DFT results

Within PBEsol, TiNb2Pt (P42/mmc, No. 131) (remark: without LO-TO splitting) is found to have a top zone-centre optical mode of 338 cm-1. ZnPbP2 (I-42d, No. 122) was studied in PET-OMat-S+D3(BJ) (machine-learned potential) (remark: without LO-TO splitting), where its top zone-centre optical mode equals 344 cm-1. Within GFN1-xTB (tight binding), B4N2PAs (P3m1, No. 156) (+0.75% shear deformation between [11-20] and [0001]) (remark: without LO-TO splitting) is found to have a top zone-centre optical mode of 965 cm-1. YPd2Al (P63/mmc, No. 194) (+3.38% shear deformation between [11-20] and [1-100]) was studied in PBEsol (remark: without LO-TO splitting), where its top zone-centre optical mode equals 307 cm-1. Within r2SCAN, Cs2Li3I5 (C2/m, No. 12) (P = 4 GPa) (remark: without LO-TO splitting) is found to have a top zone-centre optical mode of 372 cm-1. Within r2SCAN, Hg3ZnS3Te (Pm, No. 6) (constrained to the Cd3ZnS3Te lattice) (remark: without LO-TO splitting) is found to have a top zone-centre optical mode of 307 cm-1. Within HSE06, Rb2MnCl4Br2 (I4/mmm, No. 139) (constrained to the K2MnCl4Br2 lattice) (remark: without LO-TO splitting) is found to have a top zone-centre optical mode of 358 cm-1. Measurements on Na3PS4 (P-421c) find a highest zone-centre phonon of 570 cm⁻¹ (powder, 100 K, Raman). Na3PS4 (sodium thiophosphate) (Pmn21, No. 31) was studied in r2SCAN (remark: without LO-TO splitting), where its top zone-centre optical mode equals 560 cm-1. Within PBEsol, SrCaZn (P4/nmm, No. 129) (remark: without LO-TO splitting) is found to have a top zone-centre optical mode of 212 cm-1. PdNi2Ga (P4/mmm, No. 123) ((110)-plane biaxial strain: +0.8%) was studied in r2SCAN (remark: without LO-TO splitting), where its top zone-centre optical mode equals 258 cm-1. Within r2SCAN, MgTeO4 (I-4) (on the lattice of MgSeO4) (remark: without LO-TO splitting) is found to have a top zone-centre optical mode of 848 cm-1. AuAlSe2 (P42/m) was studied in PBEsol (remark: without LO-TO splitting), where its top zone-centre optical mode equals 419 cm-1. KBrCl2 (R-3m, No. 166) was studied in r2SCAN (remark: without LO-TO splitting), where its top zone-centre optical mode equals 274 cm-1. Within PBEsol, CsKLi2ZrSe4 (P2, No. 3) (remark: without LO-TO splitting) is found to have a top zone-centre optical mode of 410 cm-1. Within r2SCAN, Ba2GaNbO6 (Fm-3m, No. 225) (remark: without LO-TO splitting) is found to have a top zone-centre optical mode of 769 cm-1. Within PBEsol, Al5P3BiSb (R3m, No. 160) (remark: without LO-TO splitting) is found to have a top zone-centre optical mode of 433 cm-1. Within r2SCAN, ScNbSe4 (C2/m, No. 12) (remark: without LO-TO splitting) is found to have a top zone-centre optical mode of 318 cm-1. Fr2KYBr6 (Fm-3m, No. 225) was studied in PBEsol (remark: without LO-TO splitting), where its top zone-centre optical mode equals 203 cm-1. Within PET-OMat-S (machine-learned potential), Sr2AuZn (R3m) (remark: without LO-TO splitting) is found to have a top zone-centre optical mode of 153 cm-1. Within PBEsol, BaAu2Ga2 (I4/mmm, No. 139) (ε = +2.25% along [001], all other strain components zero) (remark: without LO-TO splitting) is found to have a top zone-centre optical mode of 159 cm-1. Within rVV10, NiSbTe (P3m1) (remark: without LO-TO splitting) is found to have a top zone-centre optical mode of 204 cm-1. CGe5Si2 (Pmm2) was studied in PBEsol (remark: without LO-TO splitting), where its top zone-centre optical mode equals 576 cm-1. Within PBEsol, TaNbAsP (Pc, No. 7) ((010) plane strained biaxially by +1.5%, remaining dimensions unchanged) (remark: without LO-TO splitting) is found to have a top zone-centre optical mode of 363 cm-1. Within EAM (force field), Ag5Al (P4/mmm, No. 123) (P = 3 GPa) (remark: without LO-TO splitting) is found to have a top zone-centre optical mode of 264 cm-1. Ca2AuZn3 (R-3m) was studied in PBEsol (remark: without LO-TO splitting), where its top zone-centre optical mode equals 206 cm-1. Rh2ZnIn (P4/mmm, No. 123) was studied in AM05 (remark: without LO-TO splitting), where its top zone-centre optical mode equals 202 cm-1. Within PBEsol, Cu5In (C2/m) (remark: without LO-TO splitting) is found to have a top zone-centre optical mode of 238 cm-1. TaRhNi4 (F-43m, No. 216) ((001)-plane biaxial strain: +1.5%) was studied in SevenNet-0 (machine-learned potential) (remark: without LO-TO splitting), where its top zone-centre optical mode equals 403 cm-1. WPdPt (Cmcm, No. 63) ((100)-plane biaxial strain: +3.6%) was studied in PBEsol (remark: without LO-TO splitting), where its top zone-centre optical mode equals 198 cm-1. Mg2AlNbO6 (R3) was studied in r2SCAN (remark: without LO-TO splitting), where its top zone-centre optical mode equals 802 cm-1. Within r2SCAN, LaCo2SnSi (I4mm, No. 107) (constrained to the LaCo2SiGe lattice) (remark: without LO-TO splitting) is found to have a top zone-centre optical mode of 426 cm-1. Within r2SCAN, Ti2N2S (P-3m1, No. 164) (remark: without LO-TO splitting) is found to have a top zone-centre optical mode of 616 cm-1.